compound, space group, functional, atomic volume [Å³ per atom], expt.
KYTe2, R-3m, MACE-MPA-0 (machine-learned potential), 36.3, -
Sc3GaN4, C2/m, PET-MAD-S 1.6 (machine-learned potential), 10.9, -
Zr2FeSi2, C2/m, DFT-PBEsol, 15.7, -
Sb4P2TeS3, Cm, HSE06+D3, 24.8, -
Ta3NbIr8, P1, DFT-PBEsol, 15.1, -
Y3Sc2GaSe6, Cm, hybrid DFT (HSE06), 22.9, -
CsAcS2, R3m, hybrid DFT (HSE06), 35.2, -
Cu2CdSiSe2Te2, P1, PET-MAD-S 1.6 (machine-learned potential), 25.1, -
ScAl4As3Se3, Pmm2, rMS-RPBEl, 26.4, -
MnSbTe, P3m1, r2SCAN+rVV10, 25.1, -
Lu4Te2SeS, P2/m, HSEsol, 23.3, -
W4Mn3Cr5Ge2Si2, Fmm2, r2SCAN+rVV10, 13.1, -
Fe5Co4, I4/mmm, DFT (r2SCAN), 11.4, -
La3ScH4I8, Imm2, HSE06+D3, 28.9, -
Ba4Mg5Y, P4/mmm, PET-OMat-S (machine-learned potential), 38.1, -
Cu3VSe2S2, Cmm2, DFT-PBEsol, 19.7, -
Ba2C2Br, C2/c, vdW-DF-cx, 26.5, -
HfZrSe4, Pc, DFT (r2SCAN), 23.1, -
Pt2Si3, P63/mmc, SevenNet-l3i5 (machine-learned potential), 16.3, -
scandium orthotantalate, P21, DFT (r2SCAN), 10.9, -
Mg2Au, C2/m, PET-MAD-S 1.6 (machine-learned potential), 18.5, Mg2Au (Pnma): volume 19.01 Å³/atom (diffraction)
Ti5Al, Cmmm, DFT (r2SCAN), 16.9, -
Rb4BeP2, R-3m, PET-MAD-S 1.6 (machine-learned potential), 35.8, -
Be3HgTeS3, R3m, DFT (r2SCAN), 19.0, -